Computed values

cubic CsKAgGaF₆ (space group F4̄3m, cubic) by DFT (PBE) -> lattice constant a 8.854 Å
Ga5AlN6 (space group P3m1), As substituting for N (site 6 of 6), 1 in 18 by DFT (PBE) -> lattice constant a 3.248 Å, lattice constant c 15.87 Å, mean distance from the doped site to its 4 nearest neighbours 2.303 Å, change in volume per atom 4.411 %
monoclinic Al₈Se₇S (space group Cm, monoclinic) by PBE+D3(BJ) -> lattice constant a 33.06 Å, lattice constant b 3.711 Å, lattice constant c 6.417 Å
monoclinic Co₃Ni₂Si₁₀ (space group C2/m, monoclinic), point defect Zn_Si (site 5 of 5), 1 of 30 replaced by DFT (PBEsol) -> lattice constant a 6.533 Å, lattice constant b 3.772 Å, lattice constant c 15.58 Å, mean distance from the doped site to its 4 nearest neighbours 2.405 Å, change in volume per atom 0.473 %
orthorhombic copper cadmium germanium sulfide by DFT (PBEsol) -> lattice constant a 7.637 Å, lattice constant b 6.488 Å, lattice constant c 6.246 Å; vs lab value: a = 7.692, b = 6.555, c = 6.299 Å (diffraction, on the paper's own axes)
hexagonal GST-147 (space group P3̄m1, trigonal) by DFT (PBE) -> lattice constant a 4.320 Å, lattice constant c 24.36 Å; vs lab value: a = 4.27, c = 23.84 Å (powder, X-ray diffraction)
CdCl2-type CoCl2 (space group R-3m) by rVV10 -> lattice constant a 3.562 Å, lattice constant c 17.05 Å, density 3.453 g/cm³, mean distance to the nearest neighbour 2.455 Å, mean spacing of the layers 5.683 Å; vs lab value: a = 3.544 Å (CdCl2 type), density 3.36 g/cm³ (hexagonal, 298 K)
triclinic LaCu₂InO₄ (space group P1̄, triclinic) by DFT (r2SCAN) -> lattice constant a 3.594 Å, lattice constant b 6.067 Å, lattice constant c 6.208 Å
trigonal Mg₆S₄TeSe (space group P3, trigonal) by DFT (PBEsol) -> lattice constant a 7.177 Å, lattice constant c 6.626 Å
triclinic RbKAs₂F₁₂ (space group P1̄, triclinic) by DFT (PBEsol) -> lattice constant a 4.998 Å, lattice constant b 5.001 Å, lattice constant c 10.03 Å
rhombohedral PtCoO₂ (space group R3̄m, rhombohedral) by DFT (PBE) -> lattice constant a 2.851 Å, lattice constant c 17.89 Å; vs lab value: a = 2.823, c = 17.808 Å (delafossite, hexagonal setting, powder XRD)
Si (space group I-43m), P substituting for Si (site 2 of 4), 4.35% P by DFT (PBE) -> lattice constant a 10.09 Å, mean distance from the doped site to its 4 nearest neighbours 2.351 Å, change in volume per atom -0.881 %
Pb2ZrTiO6 (space group I4mm), In substituting for Pb, 1 in 6 by DFT (PBE) -> lattice constant a 5.562 Å, lattice constant c 9.550 Å, mean distance from the doped site to its 4 nearest neighbours 2.342 Å, change in volume per atom 1.444 %
trigonal sulphur (S) (space group P3₁21, trigonal) by DFT (PBE) -> lattice constant a 5.137 Å, lattice constant c 4.407 Å
HfTiO4 (space group Pmma), Nb substituting for Ti, 1 in 4 by DFT (r2SCAN) -> lattice constant a 3.925 Å, lattice constant b 3.907 Å, lattice constant c 10.08 Å, mean distance from the doped site to its 6 nearest neighbours 2.000 Å, change in volume per atom 1.827 %
Pt2GeSi (space group P21/c) by DFT (PBEsol) -> lattice constant a 5.679 Å, lattice constant b 6.005 Å, lattice constant c 9.246 Å, density 13.08 g/cm³, mean distance to the nearest neighbour 2.436 Å, β of the conventional cell 127.8 °
cubic CrAu₇ (space group Fm3̄m, cubic) by DFT (PBEsol) -> lattice constant a 8.128 Å
wurtzite GaAs (space group P63mc), Al substituting for Ga, 1 in 24 by DFT (PBEsol) -> lattice constant a 3.988 Å, lattice constant c 6.575 Å, mean distance from the doped site to its 4 nearest neighbours 2.453 Å, change in volume per atom 0.079 %
trigonal HfSnS₄ (space group P3̄m1, trigonal), point defect Fe_Hf, 1 of 4 replaced by r2SCAN+rVV10 -> lattice constant a 3.604 Å, lattice constant c 11.75 Å, mean distance from the doped site to its 6 nearest neighbours 2.386 Å, change in volume per atom -2.694 %
hexagonal Li₂CSe₃ (space group P6₃/mcm, hexagonal), point defect B_C, dopant: B, 25% by DFT (r2SCAN) -> lattice constant a 6.157 Å, lattice constant c 6.948 Å, mean distance from the doped site to its 3 nearest neighbours 1.952 Å, change in volume per atom 0.865 %
stishovite (silicon dioxide) (space group P4₂/mnm, tetragonal), point defect Ag_Si, 1 of 8 replaced by DFT (r2SCAN) -> lattice constant a 4.254 Å, lattice constant c 2.740 Å, mean distance from the doped site to its 6 nearest neighbours 1.986 Å, change in volume per atom 5.971 %
orthorhombic aluminium tantalate (AlTaO₄) (space group Pbcn, orthorhombic), point defect Cl_O (next to 1 Al and 2 Ta), dopant: Cl, 6.25% by DFT (r2SCAN) -> lattice constant a 4.580 Å, lattice constant b 11.32 Å, lattice constant c 4.858 Å, mean distance from the doped site to its 3 nearest neighbours 2.376 Å, change in volume per atom 4.450 %
rhombohedral Zr₂Co₂BiSb (space group R3m, rhombohedral), point defect Sn_Bi, 1 of 4 replaced by DFT (PBE) -> lattice constant a 4.342 Å, lattice constant c 21.38 Å, mean distance from the doped site to its 4 nearest neighbours 2.673 Å, change in volume per atom -0.440 %
indium(III) antimonide (InSb), point defect Sn_Sb, 1 of 16 replaced by DFT (PBEsol) -> lattice constant a 6.518 Å, mean distance from the doped site to its 4 nearest neighbours 2.776 Å, change in volume per atom -0.101 %
TiTaGe2Si2 (space group C2), In substituting for Si (10-fold site), 8.33% In by DFT (r2SCAN) -> lattice constant a 4.938 Å, lattice constant b 8.537 Å, lattice constant c 5.017 Å, mean distance from the doped site to its 10 nearest neighbours 2.819 Å, change in volume per atom 1.811 %
monoclinic InGaAl₄N₆ (space group Cm, monoclinic), point defect O_N (site 1 of 6), 1 of 24 replaced by DFT (r2SCAN) -> lattice constant a 16.70 Å, lattice constant b 3.183 Å, lattice constant c 5.162 Å, mean distance from the doped site to its 4 nearest neighbours 2.008 Å, change in volume per atom 0.786 %
orthorhombic Mn₂HgSn (space group Pmmm, orthorhombic), point defect Zn_Sn, 1 of 8 replaced by DFT (PBE) -> lattice constant a 3.080 Å, lattice constant b 3.795 Å, lattice constant c 6.079 Å, mean distance from the doped site to its 12 nearest neighbours 2.867 Å, change in volume per atom -1.515 %
tetragonal Ga₃As₂Bi (space group I4̄m2, tetragonal) by DFT (PBE) -> lattice constant a 4.232 Å, lattice constant c 17.94 Å, density 5.872 g/cm³, mean distance to the nearest neighbour 2.563 Å, shortest distance between two atoms 2.532 Å
cubic Ba₂TiRuO₆ (space group Fm3̄m, cubic) by DFT (PBEsol) -> lattice constant a 7.937 Å
SiSn (space group P3m1), Ga substituting for Si (next to 1 Si and 3 Sn), 1 in 12 by DFT (PBEsol) -> lattice constant a 4.199 Å, lattice constant c 10.56 Å, mean distance from the doped site to its 4 nearest neighbours 2.519 Å, change in volume per atom 0.419 %
cubic barium tin oxide (space group Pm3̄m, cubic), point defect Rb_Ba, 1 of 7 replaced by DFT (PBEsol) -> lattice constant a 4.137 Å, mean distance from the doped site to its 12 nearest neighbours 2.997 Å, change in volume per atom 0.178 %
triclinic Si₁₂BiGe₁₁ (space group P1, triclinic) by DFT (PBEsol) -> lattice constant a 5.246 Å, lattice constant b 7.630 Å, lattice constant c 14.74 Å